Simulation summary

rutile RuO2 by r2SCAN → formation energy -1.19 eV per atom [observed: formation enthalpy -305.1 kJ/mol (298 K, Kubaschewski thermochemical tables)]